{"formula": "NbAl3", "sg": "R-3m", "xc": "DFT (r2SCAN)", "density of states within about 0.4 eV of the Fermi level [states/eV per atom]": 0.471, "shear modulus (Hill average) [GPa]": 80.83, "Young's modulus (Hill average) [GPa]": 202.0, "highest zone-centre vibration of the computed cell [cm⁻¹]": 356.4, "Poisson's ratio (Hill average)": 0.250, "longitudinal speed of sound in a polycrystal [km/s]": 7.244}
{"formula": "Cs₂Pb₂O₃", "sg": "#166", "xc": "r2SCAN+rVV10", "mean electron mass [electron masses]": 0.32}
{"formula": "MgCu₂GeSe₄", "sg": "#121", "xc": "N12", "volume [Å³ per atom]": 22.4}
{"formula": "MoCo", "sg": "P4/mmm", "case": "on the lattice of MoIr", "xc": "HSE12s", "net moment [μB per atom]": 0.97}
{"formula": "BiSb₃Te₆", "sg": "#160", "xc": "hybrid DFT (HSE06)", "calculated band gap [eV]": 0.51, "measured": "BiSb3Te6 (alloy, R-3m): band gap = 0.17 eV (FTIR absorption edge)"}
{"formula": "LaInO3", "sg": "P63/mmc", "case": "-2.4% biaxial strain in the (0001) plane", "xc": "DFT-PBEsol", "calculated band gap [eV]": 2.17}
{"formula": "6H-carborundum", "sg": "#186", "case": "+1% biaxial strain in the (11-20) plane", "xc": "DFT (r2SCAN)", "volume [Å³ per atom]": 10.5, "measured": "unstrained SiC (6-layer polytype, P63mc): volume = 10.36 Å³/atom (diffraction)"}
{"formula": "AlInSi₂O₇", "sg": "#5", "xc": "AM05", "energy of formation [eV per atom]": -2.57}